First-principles data

With r2SCAN+rVV10, we obtain for C8H4N2Se2 (space group No. 14) (in the unit cell of C8H4N2S2) a theoretical lowest direct band-gap energy E_dir of 2.986 eV.
Measurements on O1 Si1 Sr3 (Pnma) find an optical gap of 0.84 eV (from a Tauc plot for a direct gap, at room temperature, by diffuse reflectance, on a pressed powder). With r2SCANh, we obtain for O1 Si1 Sr3 (space group No. 74) a theoretical lowest direct band-gap energy E_dir of 0.751 eV.